We ran DFT-r2SCAN on LiFe4Se4 (space group Cmm2) and found that its V/N is 20.5 A^3/atom. When TmAg4Zn (space group No. 160) is calculated with DFT-r2SCAN, the V/N is 18.3 A^3/atom. We ran r2SCAN+U on AgVF7 (space group No. 12) and found that its V/N is 12.8 A^3/atom. We ran DFT-r2SCAN on In2Si2O7 (space group No. 12) and found that its V/N is 12.0 A^3/atom. Experiment gives In2Si2O7 (C2/m) a volume of 11.89 Å³/atom (300 K, diffraction). When cubic antiperovskite Ca3GeO (space group Pm-3m) is calculated with DFT-PBE, the V/N is 21.2 A^3/atom. As measured, it has a volume of 21.14 Å³/atom (diffraction). We ran DFT-r2SCAN on InTaO3 (space group No. 221) and found that its V/N is 13.2 A^3/atom. When KScBr4 (space group No. 36) is calculated with DFT-r2SCAN, the V/N is 33.2 A^3/atom. We ran DFT-r2SCAN on WMoO6 (space group No. 1) (non-spin-polarized) and found that its V/N is 13.5 A^3/atom. We ran DFT-r2SCAN on LiBC2O6 (space group C2221) and found that its V/N is 10.6 A^3/atom. We ran DFT-PBE on LaCrAs2 (space group No. 129) and found that its V/N is 21.6 A^3/atom. We ran DFT-PBE on Sc2ZrCu2Si3 (space group No. 63) and found that its V/N is 16.5 A^3/atom. When NiAl2Cl8 (space group C2/m) is calculated with r2SCAN+rVV10, the V/N is 24.6 A^3/atom. When MnCr2SbTe2 (space group P-3m1) is calculated with DFT-r2SCAN, the V/N is 23.3 A^3/atom. We ran r2SCAN+rVV10 on Li5BO4 (space group No. 109) and found that its V/N is 8.4 A^3/atom. When NaRuO3 (space group No. 62) is calculated with r2SCAN+rVV10, the V/N is 10.5 A^3/atom. We ran optB86b-vdW on TmO(OH) (space group No. 31) and found that its V/N is 11.0 A^3/atom. We ran DFT-r2SCAN on MnZr3N4 (space group Pm-3m) and found that its V/N is 11.8 A^3/atom. We ran DFT-r2SCAN on Sr3Al2P4 (space group No. 15) and found that its V/N is 24.9 A^3/atom. We ran DFT-HSE06 on K2CdSiS4 (space group No. 59) and found that its V/N is 30.6 A^3/atom. When Hf3NiCu2Ga3 (space group No. 189) is calculated with DFT-r2SCAN, the V/N is 15.5 A^3/atom. We ran DFT-r2SCAN on V3BrCl5 (space group No. 8) and found that its V/N is 21.8 A^3/atom. When CuF3 (space group P6/mmm) is calculated with DFT-r2SCAN, the V/N is 13.9 A^3/atom. When Zr3B4S (space group No. 166) is calculated with DFT-PBE, the V/N is 12.1 A^3/atom. When Fe7RhH (space group I-4m2) is calculated with DFT-r2SCAN, the V/N is 11.1 A^3/atom.